Computed values

NiSi2 [Fm-3m] | optB88-vdW//rev-vdW-DF2 | heat of formation: -0.24 eV per atom [lab value: formation enthalpy -87 kJ/mol, or -0.3 eV/atom]
θ-copper dialuminide | RPA@PBEsol//rev-vdW-DF2 (remark: not checked against measurements) | heat of formation: -0.14 eV per atom [lab value: formation enthalpy -9.75 kcal/mol (298 K)]
O1-cobalt dioxide | rev-vdW-DF2 (remark: not checked against measurements; has imaginary modes; open d shells are described poorly without a U) | heat of formation: -0.99 eV per atom
ZrC (zirconium carbide) [Fm-3m] | optB86b-vdW on r2SCAN geometries | heat of formation (against diamond): -0.99 eV per atom
F3 O1 W1 [P2₁2₁2₁] | optB88-vdW//rev-vdW-DF2 (remark: not checked against measurements; open d shells are described poorly without a U) | heat of formation (from solid W and O₂ gas and F₂ gas): -2.62 eV per atom
MoF₅ (molybdenum pentafluoride) [C2/m] | r2SCAN+rVV10//rev-vdW-DF2 (remark: not checked against measurements; has imaginary modes; open d shells are described poorly without a U) | heat of formation: -2.70 eV per atom [lab value: formation enthalpy -1387 kJ/mol (alkaline hydrolysis calorimetry)]
C3 Nb4 [Pm-3m] | rev-vdW-DF2 (remark: not checked against measurements; has imaginary modes) | heat of formation: -0.48 eV per atom
Ti3P-type Ta₃Si | rev-vdW-DF2 | heat of formation: -0.41 eV per atom [lab value: formation enthalpy -154 kJ/mol (298 K)]
B₆P (boron subphosphide) [R-3m] | rev-vdW-DF2 (remark: not checked against measurements) | heat of formation (from α-boron and black phosphorus): -0.30 eV per atom
FeB-type hafnium monosilicide | rev-vdW-DF2 | heat of formation: -0.80 eV per atom [lab value: formation enthalpy -142 kJ/mol, or -0.737 eV/atom (298 K)]